DFT results

[PBEsol] hexagonal MoSi2, under biaxial strain of +1.2% in the (10-10) plane (remark: without LO-TO splitting): highest optical phonon frequency at Γ = 402 1/cm; vs measured: unstrained MoSi2 (I4/mmm): highest zone-centre phonon 440 cm⁻¹ (Raman scattering)
[LDA] Pb4HgSe2Te3 (R3m): formation energy per atom = -0.34 eV atom⁻¹